First-principles data

Al5Fe6Mn (space group #65) | GGA-PBEsol | heat of formation: -0.31 eV atom⁻¹
HfPt2S8Sn (space group #10) | revTPSS (remark: doubtful: it includes the strain energy of another functional's geometry) | heat of formation: -0.63 eV atom⁻¹
BaPb3 (space group #166), under biaxial strain of -0.8% in the (0001) plane | optB88-vdW | mean atomic volume: 36.3 A^3/atom
Lu2Pt5Si2 (space group #123) | HSE | DOS within ~0.2 eV of EF: 0.261 states/eV per atom | G_VRH: 67.17 GPa | E_VRH: 178.8 GPa | c11: 239.8 GPa | c12: 121.0 GPa | c13: 148.1 GPa
zirconium disilicide (ZrSi2) (space group #181) | HSE12s | DOS within ~0.2 eV of EF: 0.328 states/eV per atom
MoC (space group P-6m2), on the lattice of VC | HSE | theoretical band-gap energy: 0.00 eV [expt.: unstrained MoC (NaCl type, Fm-3m): band gap 0 eV (a metal, no gap)]
ScNi2InN (space group P4/mmm) | RPA@r2SCAN | heat of formation: -0.38 eV atom⁻¹
C6H4F8N2O6 (space group P-1) | HISS | theoretical direct band gap: 7.360 eV
BaBr6LaNa (space group #143), under biaxial strain of +0.5% in the (0001) plane | GGA-PBEsol | mean atomic volume: 29.8 A^3/atom
CoIn2 (space group #70), uniaxial strain ε = -1.5% along [001] | GGA-PBEsol | DOS within ~0.4 eV of EF: 0.929 states/eV per atom | E_strain: 2.062 meV atom⁻¹ | axial stress under uniaxial loading (tensile positive): -2.533 GPa
TlGaF6 (space group R-3), +1.5% biaxial strain in the (0001) plane | revM06 | theoretical direct band gap: 7.259 eV
GaPtS8W4 (space group #216) | GFN1-xTB (tight binding) | mean atomic volume: 19.5 A^3/atom
TiPtNiGa (space group F-43m) | LAK | DOS within ~0.2 eV of EF: 0.767 states/eV per atom | average Fermi velocity: 3.051 10⁵ m/s
CoFeSn2Zr2 (space group #90) | r²SCAN | DOS within ~0.4 eV of EF: 0.650 states/eV per atom | DOS spin polarization near EF: -21.97 % | largest atomic spin magnetic moment: 2.523 μB
sulfur dioxide (SO2) (space group #41) | r2SCAN+D3(BJ) | a: 5.851 Å | c-axis lattice parameter: 5.989 Å | volumetric mass density: 2.101 g cm⁻³ | average nearest-neighbor distance: 1.438 Å [expt.: a = 6.07, b = 5.94, c = 6.14 Å (143 K, diffraction, on the paper's own axes); SO2 (phase not stated): density 1.928 g/cm³ (82 K)]
silver oxide (Ag2O) (space group #166) | vdW-DF-cx | DOS within ~0.2 eV of EF: 0.702 states/eV per atom
CaSn2Te3 (space group #164) | HSE | theoretical band-gap energy: 0.95 eV
C3Pb3Si2 (space group #42) | OFR2 | DOS within ~0.2 eV of EF: 0.539 states/eV per atom
Li3NaNb4O12 (space group #229) | AK13 (remark: doubtful) | average electron effective mass: 0.47 mₑ
Lu2O5Sr3Te (space group #123) | AM05 | mean atomic volume: 18.7 A^3/atom
YAgAl (space group P-62m) | PET-OMat-S (machine-learned potential) (remark: without LO-TO splitting) | highest optical phonon frequency at Γ: 254 cm^-1
calcium hydride fluoride (CaHF) (space group #215) | HSE | photon energy at which the absorption coefficient reaches 10 μm⁻¹: 5.061 eV | 589 nm reflectivity: 5.773 % | index of refraction at 589 nm: 1.633 | extinction coefficient at 589 nm: 0.000 | index of refraction at 193 nm: 1.948 | extinction coefficient at 193 nm: 0.483
Ba2SSeTe2Ti (space group #71), keeping the Ba2ZrSTe2Se lattice | r²SCAN | DOS within ~0.2 eV of EF: 0.199 states/eV per atom
Al2SnO5 (space group Pnnm) | r²SCAN | mean atomic volume: 12.5 A^3/atom